{"compound": "Hg3Zn3S5Se", "space_group": "P3m1", "method": "PBE0", "calculated smallest direct gap [eV]": 2.028}
{"compound": "NiO", "space_group": "P42/mmc", "method": "SevenNet-0 (machine-learned potential)", "remark": "without LO-TO splitting", "ω_max(Γ) [cm⁻¹]": 370, "lab value": "NiO (R-3m): highest zone-centre phonon 398.6 cm⁻¹ (295 K, infrared reflectivity)"}
{"compound": "KGdTe2", "space_group": "R-3m", "system": "+1.6% uniaxial deformation along [0001], cell otherwise fixed", "method": "PET-OMat-S (machine-learned potential)", "remark": "without LO-TO splitting", "ω_max(Γ) [cm⁻¹]": 143}
{"compound": "HfCu2Zn", "space_group": "P4/mmm", "system": "at the lattice parameters of HfIr2Zn", "method": "r2SCAN", "product of resistivity and electron mean free path along the c direction [10⁻¹⁶ Ω m²]": 6.025}
{"compound": "CaC2N2Se2", "space_group": "C2/c", "system": "+3.6% uniaxial strain along [010]", "method": "HSE06", "unit-cell edge length a [Å]": 10.13, "b [Å]": 6.781, "unit cell dimension c [Å]": 7.929, "calculated density [g cm⁻³]": 3.050, "average nearest-neighbour interatomic distance [Å]": 1.544, "shortest center-to-vertex distance in the N coordination polyhedron [Å]": 1.171}
{"compound": "Fr2CdH4", "space_group": "I4/mmm", "method": "HSE06", "calculated smallest direct gap [eV]": 2.584}
{"compound": "KSrBi", "space_group": "F-43m", "method": "PBEsol", "isotropic shear modulus μ (Hill approximation) [GPa]": 10.62, "Young's modulus (Voigt–Reuss–Hill average) [GPa]": 27.16, "c11 [GPa]": 37.49, "c12 [GPa]": 11.92, "c44 [GPa]": 9.38}
{"compound": "Mn3Rh", "space_group": "Pm-3m", "system": "+2.25% biaxial strain parallel to (001), zero out-of-plane strain", "method": "PBEsol", "remark": "doubtful", "calculated band gap [eV]": 0.00}
{"compound": "MgCd4S2Se3", "space_group": "R3m", "system": "-4.5% uniaxial deformation along [0001], cell otherwise fixed", "method": "LDA", "total energy per atom referenced to zero strain [meV atom⁻¹]": 14.93, "uniaxial normal stress (compression negative) [GPa]": -4.141}
{"compound": "Ta2Te3Se", "space_group": "P-3m1", "method": "optB86b-vdW", "calculated band gap [eV]": 0.00}
{"compound": "SrCaN4", "space_group": "C2", "system": "uniaxially strained by +2% along [010]", "method": "PBEsol", "softest optical mode frequency at q = 0 (negative if unstable) [cm⁻¹]": 143.2}
{"compound": "Ga5P2As3", "space_group": "Imm2", "method": "PBEsol", "remark": "doubtful", "mean electronic dielectric constant ε_∞": 12.41, "directionally averaged lattice thermal conductivity κ_L at 300 K [W/(m K)]": 30.50, "κ_l,avg (300 K, no isotope scattering) [W/(m K)]": 31.03, "long-wavelength index of refraction (isotropic average)": 3.522}
{"compound": "MoRu3Al2", "space_group": "Cmmm", "method": "r2SCAN", "electron-phonon coupling strength λ": 0.293, "mean free path of electrons at 300 K [nm]": 11.61}
{"compound": "CuBiOTe", "space_group": "P4/nmm", "method": "r2SCAN", "softest optical mode frequency at q = 0 (negative if unstable) [cm⁻¹]": 31.13}
{"compound": "Li2CdSnSe4", "space_group": "I-42m", "method": "HISS", "calculated band gap [eV]": 2.66, "lab value": "Li2CdSnSe4 (Pna21): band gap 2.2 eV (powder, diffuse reflectance)"}
{"compound": "Sc6N3S2O", "space_group": "C2/m", "method": "r2SCAN+rVV10", "cell volume per atom [Å³ per atom]": 13.2}
{"compound": "TiNiCuAl", "space_group": "F-43m", "system": "-0.5% biaxial strain parallel to (001)", "method": "HSE12s", "density of states N(E) averaged over approximately E_F ± 0.2 eV [states/eV per atom]": 0.344, "⟨v_F⟩ [10⁵ m/s]": 4.502, "total energy per atom referenced to zero strain [meV atom⁻¹]": 0.295, "average of the two in-plane principal stresses (tension taken as positive) [GPa]": -0.809}
{"compound": "Ga4As3Sb", "space_group": "P3m1", "method": "r2SCAN", "softest optical mode frequency at q = 0 (negative if unstable) [cm⁻¹]": 42.87, "directionally averaged lattice thermal conductivity κ_L at 300 K [W/(m K)]": 23.80, "κ_L (⊥ c, 300 K) [W/(m K)]": 26.47, "lattice thermal conductivity parallel to c (300 K) [W/(m K)]": 18.48, "κ_l,avg (300 K, no isotope scattering) [W/(m K)]": 24.35}
{"compound": "TaGaAl2", "space_group": "I4/mmm", "method": "SCAN", "density of states N(E) averaged over approximately E_F ± 0.2 eV [states/eV per atom]": 0.120}
{"compound": "CdSn", "space_group": "Pm-3m", "method": "LDA", "density of states N(E) averaged over approximately E_F ± 0.2 eV [states/eV per atom]": 0.454, "⟨v_F⟩ [10⁵ m/s]": 12.75}
{"compound": "Ni4Ga4SiGe", "space_group": "C2/m", "method": "r2SCAN", "calculated density [g cm⁻³]": 7.648, "average nearest-neighbour interatomic distance [Å]": 2.390, "unit-cell edge length a [Å]": 11.97, "b [Å]": 3.959, "unit cell dimension c [Å]": 6.880, "angle β between the conventional lattice vectors a and c [degrees]": 125.1}
{"compound": "VCrPt4", "space_group": "Pmmm", "method": "LDA", "magnetic moment per atom [μ_B/atom]": 0.12}
{"compound": "SrPdAuSi2", "space_group": "F222", "method": "HSE06", "calculated band gap [eV]": 0.00}
{"compound": "SrMgAu2Si2", "space_group": "P-3m1", "system": "at the lattice parameters of SrMgCu2Si2", "method": "HSEsol", "remark": "without LO-TO splitting", "ω_max(Γ) [cm⁻¹]": 357}